Crystal & Symmetry & Case & measured & Functional & Remark & Result \\
\hline
W2S3Se & - & sheet, +2% biaxial strain in its plane & - & MS2 & doubtful & electron affinity 4.45 eV \\
CoP4 & Immm & at 12 GPa & - & LDA & - & density of states within about 0.2 eV of the Fermi level 0.479 states/eV per atom \\
Hf$_2$TiWSi$_8$ & No. 21 & - & - & PBE & - & formation energy -0.44 eV/atom \\
CrTiNbN$_3$ & No. 156 & - & - & PET-OMat-S (machine-learned potential) & without LO-TO splitting & highest zone-center phonon frequency 565 cm-1 \\
Mg$_3$Al$_2$N$_4$ & No. 15 & uniaxial [001] strain of -3% & - & PBE & - & longest distance from Al to its first shell of neighbours 1.952 Å; mean transverse strain 0.814 % \\
body-centered cubic Li & - & - & volume = 21.61 Å³/atom (293 K, diffraction) & PBE & - & volume 20.2 Å³/atom \\
cubic perovskite CdZrO$_3$ & - & - & - & r2SCAN & - & lattice constant a 4.104 Å; density 6.047 g/cm³; mean distance to the nearest neighbour 2.222 Å \\
In$_4$Se$_3$S & No. 156 & -2% isotropic strain within the (0001) plane & - & LDA & - & energy relative to the unstrained cell 6.229 meV/atom; mean in-plane stress, positive in tension -1.873 GPa \\
Hf$_3$ZrO$_8$ & No. 12 & -1% isotropic strain within the (001) plane & - & PBE & - & calculated band gap 3.97 eV \\
NbSiC$_2$ & No. 115 & - & - & PBE & - & bulk modulus 187 GPa \\
Mg3ZnTe4 & P-43m & +2% biaxial strain in the (111) plane, other dimensions held & - & PET-OMat-S+D3(BJ) (machine-learned potential) & - & energy relative to the unstrained cell 7.129 meV/atom; mean in-plane stress, positive in tension 1.697 GPa \\
CdSnN$_2$ & No. 115 & - & - & PBE+D3 & - & volume 16.1 Å³/atom \\
MoRuSi & No. 189 & - & - & PBEsol & - & volume 13.8 Å³/atom \\
HfZrNbN$_3$ & No. 107 & +3% isotropic strain within the (001) plane & - & PBE & - & density of states within about 0.2 eV of the Fermi level 0.394 states/eV per atom; energy relative to the unstrained cell 37.64 meV/atom; mean in-plane stress, positive in tension 16.56 GPa \\
In3GaSe3S & - & sheet, -0.75% biaxial strain in its plane & - & LDA & - & electron affinity 4.36 eV \\
Hg$_3$S$_2$Te & No. 5 & - & - & PBE+D3(BJ) & - & volume 26.1 Å³/atom \\
Ag2InGaTe4 & Ama2 & +2% biaxial strain in the (001) plane & - & PBE & - & lattice constant a 9.328 Å; lattice constant b 9.299 Å; lattice constant c 12.56 Å; density 5.551 g/cm³; mean distance to the nearest neighbour 2.737 Å; shortest distance from Te to its first shell of neighbours 2.694 Å \\
Ta6BSi2 & P-62m & - & - & PET-OMat-S (machine-learned potential) & - & elastic constant C44 136.3 GPa; Poisson's ratio (Hill average) 0.261; longitudinal speed of sound in a polycrystal 5.193 km/s; transverse speed of sound in a polycrystal 2.953 km/s; elastic Debye temperature 391.8 K \\
Ga$_4$TeSe$_2$S & No. 8 & - & - & rev-vdW-DF2 & - & lattice constant a 10.92 Å; lattice constant b 6.347 Å; lattice constant c 7.721 Å; density 5.127 g/cm³; mean distance to the nearest neighbour 2.546 Å; β of the conventional cell 133.8 ° \\
W4BS & I-4m2 & - & - & PBE & - & density of states within about 0.2 eV of the Fermi level 0.626 states/eV per atom \\
HfSnGe$_2$O$_8$ & No. 35 & +1.2% isotropic strain within the (010) plane & - & mBJ & - & hole mass (harmonic mean over directions) 2.101 m_e \\
LaTiSi & No. 109 & - & - & AM05 & - & density of states within about 0.2 eV of the Fermi level 1.484 states/eV per atom \\
NaGaZr$_2$O$_6$ & No. 123 & - & - & PBEsol & - & calculated band gap 0.00 eV \\
Cu2CoSn & Fm-3m & - & - & PBEsol & - & density of states within about 0.2 eV of the Fermi level 0.785 states/eV per atom; mean Fermi velocity 3.882 10⁵ m/s; spin polarisation near the Fermi level -41.43 %; largest spin moment on one atom 0.802 μB \\